Computed values

[vdW-DF-cx] InGaAl2Se6 (space group Cm, monoclinic): calculated band gap Eg = 0.52 eV
[DFT (PBE)] Mn2SSe (space group P3m1, trigonal), +0.8% biaxial strain in the (10-10) plane (remark: not the ground state): total magnetic moment per atom = 2.49 μ_B/atom
[DFT (PBE)] KCO2 (space group Pbam, orthorhombic): lattice parameter a = 6.202 Å, lattice parameter b = 11.06 Å, c = 3.499 Å, calculated density = 2.300 g/cc, average nearest-neighbour interatomic distance = 1.662 Å, shortest O–X distance (X in the first shell) = 1.264 Å [experiment: a = 6.116, b = 10.912, c = 3.44 Å (diffraction, on the paper's own axes)]
[DFT (PBE)] silicon carbide (space group P3m1, trigonal): lattice parameter a = 3.099 Å, c = 12.68 Å, calculated density = 3.156 g/cc, average nearest-neighbour interatomic distance = 1.898 Å, shortest Si–X distance (X in the first shell) = 1.897 Å, longest Si–X distance (X = first-shell neighbor) = 1.906 Å [experiment: SiC (α, P63mc): density 3.2 g/cm³ (ceramic, sintered)]
[DFT (PBE)] elemental silver (space group Fm-3m, cubic) (remark: doubtful): near-Fermi-level density of states (DOS, window half-width ≈ 0.2 eV) = 0.273 states/eV per atom
[DFT-LDA] Ti3IrSi4 (space group Pm, monoclinic), -2% uniaxial strain along [001]: volume = 13.8 A^3/atom
[PBE+D3(BJ)] gallium(II) sulfide (space group R-3m, rhombohedral), -3% uniaxial strain along [1-100]: strain energy = 6.287 meV per atom, uniaxial stress (tension positive) = -2.954 GPa
[DFT (PBE)] LaYAl2O6 (space group R32, rhombohedral), -1.2% biaxial strain in the (0001) plane: strain energy = 4.619 meV per atom, average in-plane normal stress (+ tensile, − compressive) = -5.523 GPa